Calculations on tetragonal ordered AlP₀.₅As₀.₅ in #115 with GFN1-xTB (tight binding) (remark: without LO-TO splitting) yield a highest zone-center phonon frequency of 389 cm-1. With LDA, we obtain for monoclinic MgCoO₂ in #8 a net magnetic moment of 0.00 μB/atom. With PBEsol, we obtain for Cd3Zn3C2Te2 in Cmm2 (remark: doubtful: it includes the strain energy of another functional's geometry) a formation energy of 0.48 eV/atom. With LDA, we obtain for AlBN2 in R32 a volume of 10.2 Å³/atom. Calculations on low-temperature chromium triiodide with rVV10 (remark: without LO-TO splitting) yield a highest zone-center phonon frequency of 236 cm-1. With MACE-MPA-0 (machine-learned potential), we obtain for monoclinic PtFe₂ in #12 a volume of 13.5 Å³/atom. With PBE0, we obtain for MgZn4S5 in R3m a calculated smallest direct gap of 4.031 eV. Calculations on monoclinic RbK₅Cl₆ in #12 with r2SCAN yield a calculated band gap of 5.75 eV. With TPSS, we obtain for monoclinic TaVO₅ in #11 a calculated band gap of 1.62 eV. Calculations on a 2D form of ordered In₀.₅Ga₀.₅Se with PBE0@PBE yield an electron affinity of 3.71 eV. With GLLB-SC, we obtain for double perovskite Cs₂AgInF₆ a mean electron effective mass of 0.50 m_e. With PBEsol, we obtain for tetragonal K₂NaBiF₆ in #123 (under 3 GPa) a volume of 17.4 Å³/atom. With PET-MAD-S 1.6 (machine-learned potential), we obtain for trigonal ordered In₀.₅Ga₀.₅Sb in #156 a bulk modulus of 44 GPa. With PBEsol, we obtain for NbRuO4 in Cmmm a formation energy of -1.86 eV/atom. Calculations on trigonal GeBi₃SbS₇ in #156 (biaxial ε∥ = -1%, (0001) plane) with rev-vdW-DF2 yield a volume of 24.4 Å³/atom. With LDA, we obtain for tetragonal LiSc in #129 (P4/nmm ordering, 50% unlike pairs) (remark: doubtful: it includes the strain energy of another functional's geometry) an energy relative to the P4/nmm order with 17% unlike pairs of 109.8 meV/atom. Calculations on trigonal La₂YLuO₆ in #156 with WC yield a volume of 14.5 Å³/atom. With PBEsol, we obtain for orthorhombic BaSrZr₂O₆ in #38 (+0.75% [010] uniaxial strain) a mean electron effective mass of 0.51 m_e. Calculations on hexagonal WZrS₄ in #187 with PBEsol (remark: doubtful: it includes the strain energy of another functional's geometry) yield a formation energy of -1.08 eV/atom. With rev-vdW-DF2, we obtain for tetragonal Ta₂Mo₂GeSi₇ in #99 a volume of 14.4 Å³/atom. With r2SCAN, we obtain for Cd3HgS2Se2 in Pmm2 a calculated band gap of 0.65 eV. Calculations on InB5N3P3 in Amm2 with rVV10 yield a calculated band gap of 0.00 eV. In the lab, CdS (F-43m) shows a volume of 24.81 Å³/atom (diffraction). Calculations on CdS in Cmc21 with PET-OMat-S (machine-learned potential) yield a volume of 26.2 Å³/atom. Calculations on trigonal rubidium hexafluoroplatinate(IV) (Rb₂PtF₆) in #164 (shear strain of +1.5% between the [11-20] and [1-100] directions) with PBE0@PBE yield a calculated band gap of 5.50 eV. Calculations on cubic CsSnCl3 in Pm-3m with PBEsol yield a hole mass (harmonic mean over directions) of 0.064 m_e, a shear modulus (Hill average) of 10.48 GPa, a Young's modulus (Hill average) of 27.74 GPa, an elastic constant C11 of 59.39 GPa and an elastic constant C12 of 9.53 GPa. When GaN (wurtzite, P63mc) is measured, the band gap is 3.51 eV (2 K). Calculations on NaCl-type gallium nitride with PW91 yield a calculated smallest direct gap of 2.248 eV. Calculations on RbKCl2 in P4/mmm (+0.5% uniaxial strain along [100]) with PW91 yield an energy relative to the unstrained cell of 0.050 meV/atom and a uniaxial stress, positive in tension of 0.087 GPa. Calculations on cubic ordered Ta₀.₅Nb₀.₅C in #227 with PBEsol yield a density of states within about 0.4 eV of the Fermi level of 0.330 states/eV per atom. With PBE, we obtain for a 2D form of ordered MoS₁.₅Se₀.₅ (+0.5% in-plane biaxial strain) a calculated band gap of 1.50 eV. Calculations on tetragonal ordered CdTe₀.₅S₀.₅ in #123 with SevenNet-l3i5 (machine-learned potential) yield an elastic constant C44 of 24.79 GPa, a Poisson's ratio (Hill average) of 0.319, a longitudinal speed of sound in a polycrystal of 3.864 km/s, a transverse speed of sound in a polycrystal of 1.991 km/s and an elastic Debye temperature of 227.0 K. With PBE, we obtain for rocksalt erbium antimonide (biaxial ε∥ = +2%, (111) plane) a net magnetic moment of 1.34 μB/atom. In the lab, ZnO (P63mc) shows an electronic permittivity of 3.7 (wurtzite, 298 K). With PBEsol, we obtain for B4 zinc oxide (remark: doubtful) a mean electronic relative permittivity of 5.575.